Simulation summary

crystal	symmetry	system	experiment	theory	remark	result
CsCl-type cesium bromide	-	at the lattice parameters of CsCl	unstrained CsBr (Pm-3m): band gap = 7.3 eV	GW (G0W0@PBE)	-	computed smallest direct gap 6.781 eV
bct tin	I4/mmm, #139	+2.4% isotropic strain within the (110) plane	-	r2SCAN meta-GGA	doubtful	energy difference ΔE with respect to the unstrained lattice 4.800 meV per atom
strontium carbide-II	-	uniaxially strained by -3% along [001]	-	DFT-LDA	-	CBM effective mass 0.48 mₑ
Li2TaNbO6	R-3, #148	-	-	optB88-vdW	doubtful: it includes the strain energy of another functional's geometry	ΔHf -3.05 eV per atom
GST124	-	2D form	-	HSEsol	doubtful	ionization potential (IP) 5.48 eV
rhombohedral graphite (carbon)	-	initial structure: C2/m	volume = 8.74 Å³/atom (diffraction)	DFT-LDA	-	cell volume per atom 8.7 Å3/atom
W2Se3Te	Imm2, #44	-1.5% isotropic strain within the (010) plane	-	PBE+D3(BJ)	-	cell length a 3.285 angstrom; cell length b 26.39 angstrom; cell parameter along the c axis 5.681 angstrom; density 9.873 g/cc; average nearest-neighbor distance 2.560 angstrom; distance from selenium to the closest atom in its first coordination shell 2.525 angstrom
W4Ta	R-3m	-	-	SCAN	-	DOS within ~0.2 eV of EF 0.363 states/eV per atom
Cu2ZnSnS4	I-4	+1.6% biaxial strain in the (001) plane	-	HSE06 hybrid DFT	-	computed smallest direct gap 1.230 eV
MoSTe	R3m	-3% biaxial strain in the (0001) plane	-	PBE+rVV10L	-	cell volume per atom 20.6 Å3/atom
AuCu3-type YIn3	Pm-3m, #221	-	-	SCAN	doubtful	Fermi velocity averaged over the Fermi surface 7.032 10⁵ m/s
Ga2SeS	-	2D form, ε_biax = -2% in plane	-	PET-OMat-S (machine-learned potential)	without LO-TO splitting	ω_max(Γ) 334 cm^-1
FeBiI	Pmn2_1, #31	-	-	DFT (PBE)	doubtful: the average over energy may be far from the value at the Fermi level itself, and can even change the other way	DOS within ~0.2 eV of EF 0.587 states/eV per atom; spin polarization near the Fermi level -43.12 %
AuAlSeTe	R3m, #160	at the lattice parameters of AuGaSeTe	-	DFT (PBEsol)	-	computed E_gap 0.00 eV
CdCuGa4O8	F-43m, #216	-	-	DFT (PBEsol)	-	ΔHf -1.61 eV per atom
platinum diphosphide	P-3m1, #164	-	PtP2 (Pa-3): density = 9.01 g/cm³ (298 K)	PBE+D3(BJ)	-	density 9.841 g/cc; average nearest-neighbor distance 2.421 angstrom; cell length a 3.322 angstrom; cell parameter along the c axis 4.537 angstrom; mean distance between the phosphorus site and the 3 closest atoms 2.400 angstrom